Computed values

With MACE-MPA-0 (machine-learned potential), we obtain for Li2Si (R-3m) (-1% uniaxial strain along [0001]) a cell volume per atom of 17 A^3/atom.

Calculations on AlFeLa2O6 (P4/mmm) (at 12 GPa) with revTPSS yield a cell volume per atom of 10 A^3/atom.

With DFT (PBEsol), we obtain for C2TaV (I4_1/amd) (+1% uniaxial strain along [100]) a cell volume per atom of 10 A^3/atom.

Calculations on Ge11Sn (Cm) with GFN1-xTB (tight binding) yield a cell volume per atom of 25 A^3/atom.

With DFT (PBEsol), we obtain for HfZrGeSiO8 (I-4) a cell volume per atom of 10 A^3/atom.

With optB88-vdW, we obtain for CsO8P2Sb (P-3) a cell volume per atom of 16 A^3/atom. As measured, it has a volume of 15.50 Å³/atom (293 K, diffraction).

Calculations on HfNbTi2O8 (Pmmm) with SevenNet-0 (machine-learned potential) yield a cell volume per atom of 12 A^3/atom.

With CHGNet 0.3.0 (machine-learned potential), we obtain for GaInO4Zn (R3m) (+1.5% uniaxial strain along [0001]) a cell volume per atom of 12 A^3/atom.

Calculations on LaRh2As2 (P4/nmm) (-1.5% biaxial strain in the (001) plane) with r2SCAN meta-GGA yield a cell volume per atom of 18 A^3/atom.

With r2SCAN meta-GGA, we obtain for MnW3 (R-3m) (remark: doubtful) a cell volume per atom of 15 A^3/atom.

Calculations on Ge2O6Ti (C222) with DFT (PBEsol) yield a cell volume per atom of 18 A^3/atom.

With PET-MAD-S 1.6 (machine-learned potential), we obtain for ordered W0.5Mo0.5N (P6_3/mmc) (-1.6% biaxial strain in the (0001) plane) a cell volume per atom of 10 A^3/atom.

With DFT (PBEsol), we obtain for Ba2HfO6Zr (P4/mmm) (at 1.5 GPa) a cell volume per atom of 14 A^3/atom.

Calculations on ordered Hf0.5Zr0.5O2 (I4_1/a) (+1.5% biaxial strain in the (001) plane) with DFT (PBEsol) yield a cell volume per atom of 11 A^3/atom.

Calculations on H3La (Fm-3m) (-0.5% uniaxial strain along [110]) with revPBE yield a cell volume per atom of 11 A^3/atom.

Calculations on SSiTa2 (Amm2) with PET-OMat-S (machine-learned potential) yield a cell volume per atom of 17 A^3/atom.

Calculations on rock-salt HfN (Fm-3m) with DFT (PBE) yield a cell volume per atom of 12 A^3/atom. Experimentally, it has a volume of 11.53 Å³/atom (diffraction).

With PET-MAD-S 1.6 (machine-learned potential), we obtain for GeSn5 (Cm) (+1.2% biaxial strain in the (010) plane) a cell volume per atom of 34 A^3/atom.

With DFT (PBE), we obtain for Cr3Mo3Si2 (R32) (-1.5% uniaxial strain along [0001]) a cell volume per atom of 13 A^3/atom.

Calculations on Pt3Cd3Ga2 (Pmm2) (+1.6% uniaxial strain along [001]) with DFT (PBE) yield a cell volume per atom of 19 A^3/atom.

Calculations on Li2N2Th (P-3) (at 9 GPa) with DFT (PBEsol) yield a cell volume per atom of 12 A^3/atom. In the lab, Li2N2Th (P-3) at ambient pressure shows a volume of 13.11 Å³/atom (diffraction).

With r2SCAN meta-GGA, we obtain for PdCu3InBi (P-6m2) (at 4 GPa) a cell volume per atom of 16 A^3/atom.

With revPBE, we obtain for ordered Hf0.25Ti0.75Si (Pm) (+2% uniaxial strain along [010]) a cell volume per atom of 16 A^3/atom.

With DFT (PBE), we obtain for ordered Mg0.5Cd0.5S (R3m) (-1% biaxial strain in the (0001) plane) a cell volume per atom of 24 A^3/atom.

With DFT (PBEsol), we obtain for AlSb a cell volume per atom of 29 A^3/atom. Experimentally, it has a volume of 28.86 Å³/atom (diffraction).

Calculations on TiWZn6 (P4/mmm) (+1% biaxial strain in the (001) plane) with DFT-LDA yield a cell volume per atom of 14 A^3/atom.

Calculations on chalcopyrite As2MgSn with r²SCAN+D3(BJ) yield a cell volume per atom of 27 A^3/atom.

With r2SCAN meta-GGA, we obtain for Ag2CuIn (Pmm2) a cell volume per atom of 17 A^3/atom.

Calculations on Hf3MoN4 (Pmn21) (+1.6% uniaxial strain along [001]) with PET-MAD-S 1.6 (machine-learned potential) yield a cell volume per atom of 11 A^3/atom.

Calculations on HfO8Ti2W (Cm) (+3% uniaxial strain along [010]) with DFT-LDA yield a cell volume per atom of 13 A^3/atom.

Calculations on Cu3O2Se (P-6m2) (at 5 GPa) with DFT (PBEsol) yield a cell volume per atom of 13 A^3/atom.

With AM05, we obtain for Pt a cell volume per atom of 15 A^3/atom. Experiment gives it a volume of 15.08 Å³/atom (diffraction).